Simulation summary

When Cu2GaAlTe2Se2 (No. 5) is calculated with MACE-MPA-0 (machine-learned potential), the formation energy is -0.43 eV per atom.
When Na2YAgBr6 (No. 146) is calculated with DFT-r2SCAN, the mean atomic volume is 31.4 A^3/atom.
We ran DFT-PBEsol on LuY3Ag2 (No. 123) and found that its formation energy is -0.21 eV per atom.
Experiment gives unstrained BaY2O4 (Pnma) a thermal conductivity of 3.9 W/(m K) (polycrystal, 88% dense, 298 K, laser flash with Neumann-Kopp heat capacity). We ran DFT-PBEsol on BaY2O4 (Fd-3m) (+0.75% biaxial strain in the (110) plane) and found that its wavenumber of the lowest-lying optical phonon at the Brillouin zone centre (negative if imaginary) is 105.7 1/cm, its lattice thermal conductivity (κxx + κyy + κzz)/3 at 300 K is 8.308 W/(m·K) and its isotropic average of the lattice thermal conductivity tensor at 300 K in the absence of isotopic disorder is 8.325 W/(m·K).
We ran DFT-PBEsol on NaRhSe2 (R-3m) (remark: doubtful) and found that its total (electronic + ionic) dielectric constant is 18.8.
We ran DFT-PBEsol on BaPtInSn2 (No. 44) ((001) in-plane biaxial strain of +0.8%) and found that its wavenumber of the lowest-lying optical phonon at the Brillouin zone centre (negative if imaginary) is 47.45 1/cm.
We ran DFT-r2SCAN on CaNi3Al2 (P6/mmm) and found that its formation energy is -0.47 eV per atom.
When SrMgZn2F8 (No. 65) (+2.4% biaxial (001) strain at constant perpendicular cell length) is calculated with DFT-r2SCAN, the average nearest-neighbor distance ⟨dNN⟩ is 2.077 Å, the minimum distance from Zn to its nearest neighbors is 2.014 Å and the longest Zn–X distance (X = first-shell neighbor) is 2.148 Å.
We ran B3LYP+SOC on LaSb2O4I (P4/mmm) and found that its mean atomic volume is 19.4 A^3/atom.
When Y2Ru2GeSi (P4mm) (at 4 GPa) is calculated with PBEsol+SOC, the calculated bandgap energy is 0.00 eV.
As measured, unstrained LiInTe2 (tetragonal, I-42d) has a density of 4.87 g/cm³. When LiInTe2 (lithium indium telluride) (No. 164) (under uniaxial strain of +1.5% in the [11-20] direction) is calculated with DFT-HSE06, the lattice parameter a is 4.227 Å, the c lattice constant is 6.924 Å, the ρ is 5.783 g/cc, the average nearest-neighbor distance ⟨dNN⟩ is 2.970 Å, the minimum distance from Li to its nearest neighbors is 3.011 Å and the longest Li–X distance (X = first-shell neighbor) is 3.024 Å.
We ran PBE0 on GaAlB2P4 (No. 6) ((100) in-plane biaxial strain of -1.6%) (remark: without LO-TO splitting) and found that its highest Γ-point phonon frequency is 762 1/cm.
When perovskite Sc3AlN is calculated with HISS+SOC, the mean atomic volume is 16.9 A^3/atom.
In experiments on CuBS2 (I-42d), the optical gap is 3.61 eV (at an unstated temperature, by diffuse reflectance, on a powder). We ran HISS on CuBS2 (I-42d) (-1% uniaxial strain along [110]) and found that its calculated bandgap energy is 3.28 eV.
We ran PBEsol+SOC on YMn2Ga2C (No. 123) and found that its average DOS within approximately ±0.2 eV of the Fermi level is 0.633 states/eV per atom, its largest local spin magnetic moment μ_spin is 1.183 Bohr magnetons and its maximum magnitude of the site-projected orbital moment is 0.013 Bohr magnetons.
When MgYCu3Ag (No. 160) is calculated with PET-OMAD-S (machine-learned potential), the formation energy is -0.21 eV per atom.
When Cu4Si (No. 65) is calculated with DFT-r2SCAN, the calculated bandgap energy is 0.00 eV.
We ran mBEEF on orthorhombic lanthanum yttrium oxide (No. 62) ((001) in-plane biaxial strain of -2.4%) and found that its calculated bandgap energy is 4.85 eV.
We ran HSE12 on Zr2InN MAX phase and found that its wavenumber of the lowest-lying optical phonon at the Brillouin zone centre (negative if imaginary) is 67.49 1/cm.
We ran DFT-PBEsol on MoW3 (Immm) (+2% biaxial strain in the (010) plane, other dimensions held) (remark: without LO-TO splitting) and found that its highest Γ-point phonon frequency is 233 1/cm.
We ran AM05 on CaRhNiSi2 (No. 119) and found that its mean atomic volume is 15.5 A^3/atom.
We ran DFT-HSE06 on CaSiAs2 (No. 122) and found that its calculated bandgap energy is 1.56 eV.
In the lab, AgAlS2 (chalcopyrite, I-42d) shows a refractive index of 2.3. We ran r2SCAN+D4 on AgAlS2 (silver aluminum sulfide) (No. 166) and found that its wavenumber of the lowest-lying optical phonon at the Brillouin zone centre (negative if imaginary) is 65.72 1/cm, its mean electronic dielectric constant ε∞ is 6.412, its polarization-averaged long-wavelength refractive index is 2.532 and its birefringence n∥ − n⊥ relative to the optic axis is 0.245.
When Co2Ni2Ga3Hg (No. 69) is calculated with PBEsol+SOC, the magnetic moment is 0.20 μB/atom.
When Sc2SSe2 (No. 71) (under 2 GPa) is calculated with DFT-r2SCAN, the lattice parameter a is 3.705 Å, the unit-cell parameter b is 5.363 Å, the c lattice constant is 11.31 Å, the ρ is 4.135 g/cc, the average nearest-neighbor distance ⟨dNN⟩ is 2.614 Å and the minimum distance from Sc to its nearest neighbors is 2.579 Å.
We ran DFT (LDA) on AuAsSe (No. 8) and found that its calculated bandgap energy is 0.00 eV.
When LiSnP (No. 186) is calculated with optPBE-vdW, the average DOS within approximately ±0.2 eV of the Fermi level is 0.260 states/eV per atom.
As measured, RbMgCl3 (P63/mmc) has a volume of 25.54 Å³/atom (diffraction). When RbMgCl3 (Pm-3m) is calculated with WC, the mean atomic volume is 25.2 A^3/atom.
We ran PET-OMat-S (machine-learned potential) on ScRhAu2 (No. 139) and found that its GH is 61.12 GPa, its modulus of elasticity (Hill average) is 161.6 GPa, its stiffness matrix element C11 is 208.9 GPa, its stiffness matrix element C12 is 133.0 GPa, its stiffness matrix element C13 is 119.2 GPa and its stiffness matrix element C33 is 199.3 GPa.
We ran DFT (LDA) on ZnCd4S2Te3 (R3m) and found that its mean atomic volume is 27.9 A^3/atom.
We ran GLLB-SC on CsPbI3 (R-3c) and found that its calculated minimum vertical band gap is 2.852 eV.
When LiNbO3-type zinc metastannate is calculated with DFT-r2SCAN (remark: without LO-TO splitting), the highest Γ-point phonon frequency is 701 1/cm.